Computed values

rhombohedral Cd<sub>2</sub>AsCl [R3m, #160] by DFT (LDA) (remark: without LO-TO splitting) -> highest optical phonon frequency at Γ 239 cm-1
rhombohedral Hf<sub>5</sub>SiN<sub>8</sub> [R-3m, #166] by PET-OMAD-S (machine-learned potential) (remark: without LO-TO splitting) -> highest optical phonon frequency at Γ 837 cm-1
tetragonal ordered Sn<sub>0.125</sub>Si<sub>0.375</sub>Ge<sub>0.5</sub> [P-4m2, #115] by GFN1-xTB (tight binding) (remark: without LO-TO splitting) -> highest optical phonon frequency at Γ 343 cm-1
tetragonal TaIrCo<sub>2</sub> [P4/mmm, #123], +2.25% shear strain between [110] and [001] by DFT-PBE (remark: without LO-TO splitting) -> highest optical phonon frequency at Γ 241 cm-1
monoclinic ScCu<sub>2</sub>InO<sub>4</sub> [C2/m, #12] by SevenNet-l3i5 (machine-learned potential) (remark: without LO-TO splitting) -> highest optical phonon frequency at Γ 652 cm-1
RuAl2 [I4/mmm], at 15 GPa by DFT (LDA) (remark: without LO-TO splitting) -> highest optical phonon frequency at Γ 495 cm-1
GeSiO4 [Cmmm], +3% biaxial strain in the (001) plane by DFT (LDA) (remark: without LO-TO splitting) -> highest optical phonon frequency at Γ 839 cm-1
Mg2AsI [R3m], -1.5% uniaxial strain along [11-20] by MACE-MPA-0 (machine-learned potential) (remark: without LO-TO splitting) -> highest optical phonon frequency at Γ 334 cm-1
zinc-blende InAs [F-43m, #216], +2.25% shear strain between [001] and [110] by GFN1-xTB (tight binding) (remark: without LO-TO splitting) -> highest optical phonon frequency at Γ 229 cm-1 [experiment: unstrained InAs (zincblende, F-43m): highest zone-centre phonon 217.4 cm⁻¹ (300 K, polarized micro-Raman)]
tetragonal Mn<sub>3</sub>Co<sub>3</sub>GaPb [P4mm, #99] by SevenNet-l3i5 (machine-learned potential) (remark: without LO-TO splitting) -> highest optical phonon frequency at Γ 276 cm-1
AlBAs2, sheet by DFT (LDA) (remark: without LO-TO splitting) -> highest optical phonon frequency at Γ 779 cm-1
monoclinic Pb<sub>3</sub>HgS<sub>2</sub>Se<sub>2</sub> [Cm, #8] by PET-OMat-S (machine-learned potential) (remark: without LO-TO splitting) -> highest optical phonon frequency at Γ 223 cm-1
KLaAl2As2 [Pm] by PET-OMAD-S (machine-learned potential) (remark: without LO-TO splitting) -> highest optical phonon frequency at Γ 330 cm-1
rhombohedral Li<sub>3</sub>BiSe<sub>3</sub> [R3c, #161] by DFT-PBEsol (remark: without LO-TO splitting) -> highest optical phonon frequency at Γ 402 cm-1
La4O3S3 [P2/m] by MACE-MPA-0 (machine-learned potential) (remark: without LO-TO splitting) -> highest optical phonon frequency at Γ 377 cm-1
orthorhombic ordered InAs<sub>0.2</sub>Sb<sub>0.8</sub> [Imm2, #44] by SevenNet-0+D3(BJ) (machine-learned potential) (remark: without LO-TO splitting) -> highest optical phonon frequency at Γ 191 cm-1
YTl2GaSe4 [P2/m] by PET-OMat-S (machine-learned potential) (remark: without LO-TO splitting) -> highest optical phonon frequency at Γ 194 cm-1
rock-salt LaSe by DFT-PBE (remark: without LO-TO splitting) -> highest optical phonon frequency at Γ 176 cm-1
hexagonal Ta<sub>2</sub>NbN<sub>3</sub> [P-6m2, #187] by MACE-MPA-0 (machine-learned potential) (remark: without LO-TO splitting) -> highest optical phonon frequency at Γ 549 cm-1
InVC2 [R3m] by DFT-PBE (remark: without LO-TO splitting) -> highest optical phonon frequency at Γ 802 cm-1
rhombohedral Fe<sub>4</sub>Co<sub>3</sub> [R3, #146] by SevenNet-l3i5 (machine-learned potential) (remark: without LO-TO splitting) -> highest optical phonon frequency at Γ 264 cm-1
orthorhombic Fe<sub>2</sub>PtNi<sub>5</sub> [Cmmm, #65] by MACE-MPA-0 (machine-learned potential) (remark: without LO-TO splitting) -> highest optical phonon frequency at Γ 257 cm-1
tetragonal NiCuAl<sub>2</sub> [P4/mmm, #123], -0.5% biaxial strain in the (100) plane by MACE-MPA-0 (machine-learned potential) (remark: without LO-TO splitting) -> highest optical phonon frequency at Γ 332 cm-1
monoclinic ZrNbSe<sub>2</sub>Te<sub>2</sub> [P2/m, #10] by DFT-PBEsol (remark: without LO-TO splitting) -> highest optical phonon frequency at Γ 256 cm-1
cubic In<sub>2</sub>Cu [Fm-3m, #225], +0.8% uniaxial strain along [001] by PET-OMat-S (machine-learned potential) (remark: without LO-TO splitting) -> highest optical phonon frequency at Γ 139 cm-1
ScIn2GaO6 [R3] by MACE-MPA-0 (machine-learned potential) (remark: without LO-TO splitting) -> highest optical phonon frequency at Γ 612 cm-1
monoclinic HfSi<sub>5</sub>N<sub>8</sub> [Pm, #6] by MACE-MPA-0 (machine-learned potential) (remark: without LO-TO splitting) -> highest optical phonon frequency at Γ 986 cm-1
rhombohedral CuInCr<sub>2</sub>Se<sub>6</sub> [R3, #146] by SevenNet-0 (machine-learned potential) (remark: doubtful: it relaxed to a cell whose proportions differ from the given one's by over 8%; without LO-TO splitting) -> highest optical phonon frequency at Γ 221 cm-1
rhombohedral CaTiO<sub>3</sub> [R3m, #160] by rigid-ion Morse (force field) (remark: doubtful; without LO-TO splitting) -> highest optical phonon frequency at Γ 752 cm-1
tetragonal SrMnSn<sub>2</sub> [I4/mmm, #139] by MACE-MPA-0 (machine-learned potential) (remark: not the ground state; without LO-TO splitting) -> highest optical phonon frequency at Γ 171 cm-1
SiGe7 [P-43m], +1.6% biaxial strain in the (111) plane by Tersoff (force field) (remark: without LO-TO splitting) -> highest optical phonon frequency at Γ 405 cm-1
cubic ordered Mg<sub>0.75</sub>Zn<sub>0.25</sub>O [Pm-3m, #221], +1% biaxial strain in the (001) plane by rigid-ion Morse (force field) (remark: without LO-TO splitting) -> highest optical phonon frequency at Γ 653 cm-1